First-principles data

DFT (PBE) predicts that orthorhombic NbAlO₄ [#65] has a computed smallest direct gap of 1.440 eV.
PBE0@PBE predicts that InP3O9 [Cc] (+1.6% biaxial strain in the (001) plane, other dimensions held) has a computed smallest direct gap of 6.887 eV.
DFT (PBE) gives tetragonal CuLuSSe [#109] a computed smallest direct gap of 1.362 eV.
HSE06@PBE gives rhombohedral SnZn₂SiO₆ [#146] a computed smallest direct gap of 4.046 eV.
PBE+U gives tetragonal Ti₂HfBa₃O₉ [#123] (+4.5% shear strain between [100] and [001]) a computed smallest direct gap of 2.070 eV.
DFT (PBEsol) predicts that Pb2TeSeO6 [Pm] (-2% uniaxial strain along [010]) has a computed smallest direct gap of 2.625 eV.
In the lab, Ag2O (Pn-3m) shows a band gap of 1.46 eV (p-type). HSE03 predicts that cuprite-type Ag2O [Pn-3m] has a computed smallest direct gap of 1.065 eV.
Measurements on LaScO3 (Pnma) find a band gap of 6.0 eV (onset of optical conductivity). hybrid DFT (HSE06) predicts that rhombohedral LaScO₃ [#161] has a computed smallest direct gap of 5.960 eV.
GW (G₀W₀@PBE) gives rhombohedral AlBiSc₂O₆ [#146] a computed smallest direct gap of 3.749 eV.
hybrid DFT (HSE06) predicts that tetragonal Ti₂PbSrO₆ [#99] has a computed smallest direct gap of 3.285 eV.
SCAN predicts that α-GeTe [#160] (at 3 GPa) has a computed smallest direct gap of 0.268 eV.
HSEsol gives trigonal Al₂NP [#156] (at 15 GPa) a computed smallest direct gap of 0.201 eV.